Computed values

AlB2-type NbB2 (P6/mmm); r²SCAN; formation energy from the elements -0.8 eV per atom; vs experimental value: formation enthalpy -59 kcal/mol, or -0.853 eV/atom (298 K)
vulcanite CuTe; r²SCAN; v_L 2.26 km s⁻¹; shear sound velocity 1.30 km s⁻¹; characteristic Debye temperature Θ 137 K
monoclinic Sn2P2S6 (Pc); r2SCAN+D4; volume per atom 24 Å³ per atom; vs experimental value: volume 22.86 Å³/atom (diffraction)
cryolite-type YK3F6 (P21/c); vdW-DF3-opt2; calculated band gap 6.5 eV
LiNiPO4 (Pnma); BEEF-vdW; formation energy from the elements -1.9 eV per atom
InSb-I; PBE0; compression modulus 45 GPa; vs experimental value: bulk modulus 47 GPa (zincblende)
orthorhombic ZnCu2SiS4; PBEsol; lattice constant a 7.272 angstrom; b 6.353 angstrom; c-axis lattice parameter 6.074 angstrom; vs experimental value: a = 7.437, b = 6.4, c = 6.139 Å (296 K, diffraction, on the paper's own axes)
B2 ScCu (Pm-3m); vdW-DF-cx; lattice constant a 3.217 angstrom; vs experimental value: a = 3.256 Å (diffraction)